Computed values

With DFT (PBE), we obtain for ZrNiGa (Pnma) (no spin) a bulk modulus of 140 GPa.
With r2SCAN meta-GGA, we obtain for Nb2Pd2In (P4/mbm, No. 127) a bulk modulus of 170 GPa.
Calculations on KSrGa2Sn2 (P63/mmc, No. 194) with r2SCAN meta-GGA yield a bulk modulus of 32 GPa.
With r2SCAN meta-GGA, we obtain for ScCrF6 (Fm-3m, No. 225) a bulk modulus of 110 GPa.
Calculations on SrBeNCl (Cmce, No. 64) with r2SCAN meta-GGA yield a bulk modulus of 68 GPa.
With r2SCAN meta-GGA, we obtain for Ni2MnSi (Fm-3m, No. 225) a bulk modulus of 195 GPa.
Calculations on LuCo2PH (Cmcm, No. 63) with r2SCAN meta-GGA yield a bulk modulus of 184 GPa.
Calculations on Tl2Pt3Se4 (Cmmm) with r²SCAN+rVV10 yield a bulk modulus of 76 GPa.
Calculations on ZrMnNi2 (Fm-3m, No. 225) with r2SCAN meta-GGA yield a bulk modulus of 147 GPa.
With r2SCAN meta-GGA, we obtain for PaNiSi (P-6m2, No. 187) a bulk modulus of 143 GPa.
Experimentally, PbGeO3 (Pm-3m) has a bulk modulus of 196 GPa (powder, Birch-Murnaghan fit to diamond-anvil-cell P-V data). With r2SCAN meta-GGA, we obtain for PbGeO3 (Pm-3m, No. 221) a bulk modulus of 193 GPa.
With r2SCAN meta-GGA, we obtain for Li3TaO4 (P2/c, No. 13) (spin polarization neglected) a bulk modulus of 101 GPa.